| Compound | Symmetry | System | experiment | Functional | Remark | Result |
|---|---|---|---|---|---|---|
| CaCdAl | P-62m | - | - | r2SCAN meta-GGA | doubtful: it includes the strain energy of another functional's geometry | formation energy -0.2 eV per atom |
| 6H-SiC | P63mc | started as P63mc (form 2) | band gap 3.0 eV (6H, 300 K) | GW (G0W0@PBE) | - | calculated band gap 2.9 eV |
| yttrium monochloride | P-3m1 | - | - | rVV10 | - | calculated band gap 0.0 eV |
| nickel monosulfide | Fm-3m | under biaxial strain of +0.5% in the (001) plane | unstrained NiS (R3m): volume 14.02 Å³/atom (diffraction) | GGA-PBEsol | - | volume 13 Å³ per atom |
| BaSn3O4 | Cm | - | - | rev-vdW-DF2 | - | formation energy -1.7 eV per atom |
| La3Si7 | Cmmm | - | - | PBE+D3(BJ) | doubtful: it includes the strain energy of another functional's geometry | formation energy -0.4 eV per atom |
| CoNiSn4 | P4/mmm | - | - | GGA-PBEsol | - | density of states within about 0.2 eV of the Fermi level 0.391 states/eV per atom |
| Al3PAs2 | P3m1 | pressurized to 2 GPa | - | PBE+D3(BJ) | - | calculated smallest direct gap 2.270 eV |
| In2Al2As3Bi | R3m | - | - | GGA-PBEsol | - | formation energy -0.1 eV per atom |
| GeSi2N4 | Pm | -3% strain along [001], no Poisson relaxation | - | AM05 | - | calculated smallest direct gap 3.719 eV |
| Pb3HfTi2O9 | P4mm | - | - | LAK | - | volume 14 Å³ per atom |
| Zr3N2 | R-3c | under biaxial strain of -1.5% in the (10-10) plane | - | r²SCAN+rVV10 | - | density of states within about 0.2 eV of the Fermi level 0.383 states/eV per atom |